compound, space group, experiment, functional, volume [Å³ per atom]
TlAlO2, P63/mmc, TlAlO2 (R-3m): volume = 14.90 Å³/atom (diffraction), r2SCAN, 13